Calculated properties

Crystal, Space group, Case, measured, Functional, Bulk modulus [GPa]
Yb2Sn, P63/mmc, -, -, r²SCAN, 45
CsNO3, R3m, -, CsNO3 (P31): bulk modulus 19.2 GPa, r²SCAN+rVV10, 20
Nd2O2(SO4), C2/c, -, -, r²SCAN+rVV10, 127
CuCoO2(OH)2, Pmc2_1, -, -, r²SCAN+rVV10, 142
FeNiBeSi, P4/nmm, -, -, GGA-PBE, 213
ThO2, Fm-3m, -, bulk modulus 198 GPa (high-pressure experiment), r²SCAN, 200
Y2ScIn3, P4/mmm, -, -, GGA-PBE, 60
Cs2KCuF6, Fm-3m, -, -, r²SCAN, 41
VCuZn2Ga2, P4/mmm, -, -, r²SCAN, 125
NaCrTiO4, P21/m, -, -, r²SCAN, 88
HoCr2B6, Immm, -, -, GGA-PBE, 237
ordered TaSb0.25As0.75, Pmm2, -, -, r²SCAN, 175
NiCu2Zn, I-4m2, -, -, r²SCAN, 166
Ag2HgO2, C2/c, no spin, -, r²SCAN+rVV10, 56
IrPt2B2, P6_3/mmc, -, -, r²SCAN, 253
TiVC2, P6_3/mmc, no spin, -, r²SCAN, 289